DFT results

| compound | space group | case | experiment | method | remark | result |
|---|---|---|---|---|---|---|
| tetragonal HgTe5Zn4 | #82 | - | - | DD-r2SCANH+SOC | - | calculated band-gap energy 1.60 eV |
| tetragonal AlLa2 | #123 | in the MgLa2 lattice | - | hybrid DFT (HSE06) | - | N(E) within ~0.2 eV of E_F 0.871 states/eV per atom |
| tetragonal BaBiCdF | #129 | - | - | PET-MAD-S 1.6 (machine-learned potential) | - | volume per atom 27.0 A^3/atom |
| rhombohedral Cl3Cs | #166 | - | - | DFT (LDA) | - | volume per atom 28.0 A^3/atom |
| TaW3Rh2 | Cmmm | - | - | hybrid DFT (HSE06) | - | calculated band-gap energy 0.00 eV |
| tetragonal FeSbZn | #129 | in the CuFeSb lattice | - | PET-OMat-S (machine-learned potential) | without LO-TO splitting | highest phonon wavenumber at q = 0 (without LO–TO splitting) 233 cm^-1 |
| rock-salt CZr | #225 | +1.5% isotropic strain within the (110) plane | unstrained CZr (Fm-3m): volume = 12.98 Å³/atom (298 K, diffraction) | hybrid DFT (HSE06) | - | volume per atom 13.2 A^3/atom |
| hexagonal STi2 | #194 | - | STi2 (Pnnm): volume = 14.72 Å³/atom (diffraction) | hybrid DFT (HSE06) | - | volume per atom 15.7 A^3/atom |
| YMgLaAg | F-43m | - | - | DFT (PBEsol) | - | elastic stiffness coefficient c44 30.08 GPa; intraband plasma frequency ω_p (isotropic average) 3.533 eV; direction-averaged ρλ 14.01 10⁻¹⁶ Ω m²; ν (Hill average) 0.342; longitudinal sound velocity v_l (polycrystalline) 3.624 km s⁻¹; v_t (polycrystal) 1.775 km s⁻¹ |
| monoclinic LuO4Ta | #13 | ε_[010] = +2.4%, uniaxial | unstrained LuO4Ta (P2/c): volume = 11.92 Å³/atom (diffraction) | hybrid DFT (HSE06) | - | volume per atom 12.6 A^3/atom |
| cubic Cr4HfNb | #216 | - | - | hybrid DFT (HSE06) | - | heat of formation 0.66 eV atom⁻¹ |
| Zr8Sn3Ge | P422 | - | - | hybrid DFT (HSE06) | - | heat of formation -0.61 eV atom⁻¹ |
| cubic Au2S | #224 | P = 1 GPa | - | GW (G₀W₀@PBEsol) | - | calculated minimum direct energy gap 2.766 eV |
| Cs2Pb2I2Cl3Br | Amm2 | - | - | DFT (r2SCAN) | - | volume per atom 40.3 A^3/atom |
| CsNaMg2SbAs | Imm2 | - | - | PBEsol+D3(BJ) | - | hole effective mass (harmonic mean over directions) 0.555 m₀ |
| orthorhombic Cd4HgSe2Te3 | #44 | - | - | DFT (PBEsol) | - | bulk elastic modulus 45 GPa |
| tetragonal AuGa4InY | #123 | - | - | MS2 | doubtful: it includes the strain energy of another functional's geometry | heat of formation -0.38 eV atom⁻¹ |
| monoclinic Al2GaInP2Sb2 | #6 | - | - | HISS+SOC | - | electron band mass 0.20 m₀ |
| TaV2MoO6 | R3 | at 5 GPa | - | PBEsol+DMFT | - | calculated band-gap energy 0.00 eV |
| trigonal N4Nb2TaTi | #156 | - | - | PET-MAD-S 1.6 (machine-learned potential) | - | heat of formation -1.49 eV atom⁻¹ |
| tetragonal KLiNaSe4V | #82 | - | - | r2SCAN+D3(BJ) | - | volume per atom 26.5 A^3/atom |
| trigonal B3GaN4 | #156 | - | - | hybrid DFT (HSE06) | doubtful: it includes the strain energy of another functional's geometry | heat of formation -0.78 eV atom⁻¹ |
| rhombohedral BiF6Ga | #148 | - | - | GAM | doubtful: it includes the strain energy of another functional's geometry | heat of formation -2.67 eV atom⁻¹ |
| orthorhombic MoW4 | #69 | - | - | DFT (r2SCAN) | - | volume per atom 15.9 A^3/atom |
| K2Na2HgAs2 | R-3m | - | - | PET-MAD-S 1.6 (machine-learned potential) | - | lowest ω_opt(Γ) (< 0 if imaginary) 28.63 cm^-1 |
| rhombohedral Al6As3GaSb4 | #160 | - | - | DFT (r2SCAN) | - | heat of formation -0.38 eV atom⁻¹ |
| orthorhombic BaF6Pb2 | #71 | P = 5 GPa | - | DFT (r2SCAN) | - | volume per atom 17.0 A^3/atom |
| cubic AgCuSb | #216 | - | - | DFT (r2SCAN) | - | ρ(300 K) 9.0 μΩ-cm |
| triclinic AlGaGe2Nb5Ta3 | #1 | - | - | DFT (r2SCAN) | - | volume per atom 17.0 A^3/atom |
| monoclinic Ca2SeSnTe2 | #12 | - | - | DFT (r2SCAN) | - | heat of formation -1.41 eV atom⁻¹ |
| MnP-type PdSi | Pnma | -3.6% uniaxial strain along [001], other dimensions held | - | PET-OMat-S (machine-learned potential) | without LO-TO splitting | highest phonon wavenumber at q = 0 (without LO–TO splitting) 386 cm^-1 |
| tetragonal CoGaMnW | #139 | - | - | PBEsol+DMFT | - | largest persistent d-electron local moment in the paramagnet 0.301 Bohr magnetons; maximum short-time (τ = 0) d-shell moment 1.912 Bohr magnetons; quasi-particle mass in units of the bare band mass 1.377 |